We ran PBEsol on ZnGdCsTe3 (space group Cmcm) (remark: in its own antiferromagnetic order) and found that its net spin moment is 0.00 μ_B/atom.

When PtMo (space group Pmma) is calculated with MS2, the volume is 14.9 Å^3/atom.

When CaB3O3(OH)5·4H2O (space group P21/c) is calculated with BEEF-vdW, the volume is 9.2 Å^3/atom.

When boron subphosphide (B6P) (space group R-3m) is calculated with r²SCAN0, the calculated minimum direct band gap is 4.31 eV.

We ran PBE on K3YF6 (space group P21/c) (remark: the highest polar mode's) and found that its zone-center transverse-optic mode frequency ωTO is 390 cm-1.

We ran BLYP on uvarovite garnet Cr2Ca3Si3O12 and found that its elastic stiffness c33 is 265 GPa, its elastic stiffness c44 is 76.5 GPa and its elastic stiffness c66 is 76.5 GPa. As measured, it has a C44 of 84 GPa (uvarovite, garnet, single crystal, 298 K).

When chernovite (yttrium orthoarsenate) is calculated with rev-vdW-DF2, the cell length a is 7.080 Å and the unit-cell parameter c is 6.325 Å. As measured, it has a = 7.044, c = 6.248 Å (zircon).

We ran LDA on hexagonal Mn5Si3 (space group P63/mcm) and found that its spin magnetic moment of Mn is 0.00 μB. Experimentally, it has an ordered moment of 2.3 μB (for Mn, the largest of the sites' moments).

We ran LAK on CdNa2Ge2Se6 (space group Cc) and found that its formation energy per atom is -0.72 eV/atom.

When uranium(II) oxide (UO) (space group Fm-3m) is calculated with BLYP, the formation energy per atom is -2.40 eV/atom.

We ran r²SCANh on PbCu2O2 (space group C2/c) and found that its formation energy per atom is -0.81 eV/atom.

We ran G0W0 from PBE on zirconium(IV) silicate (ZrSiO4) (space group I41/amd) (geometry optimized with r2SCAN) and found that its calculated minimum direct band gap is 7.40 eV.

We ran HSE06+D3 on Ti4CdCu3O12 (space group Im-3) and found that its clamped-ion dielectric permittivity ε(∞) is 5.95.

We ran B3LYP on ammonium chloride phase III and found that its shear modulus of a randomly oriented polycrystal is 10.5 GPa, its tensile modulus (isotropic) is 27.1 GPa, its isotropic Poisson ratio ν is 0.286, its elastic stiffness c11 is 42.6 GPa, its elastic stiffness c12 is 10.4 GPa and its elastic stiffness c13 is 10.4 GPa.

When lanthanum oxide bromide (LaOBr) (space group P4/nmm) is calculated with r²SCAN, the formation energy per atom is -3.27 eV/atom.

When orthorhombic Ruddlesden–Popper La-4310 (space group Cmce) is calculated with LDA, the speed of sound for longitudinal waves is 6.21 km s⁻¹, the transverse elastic wave velocity is 3.14 km s⁻¹ and the θD is 466 K. As measured, La4Ni3O10 (trilayer Ruddlesden-Popper, monoclinic P21/a, P21/c) has a Debye temperature of 450 K (single crystal, calorimetric, low-temperature heat capacity fit).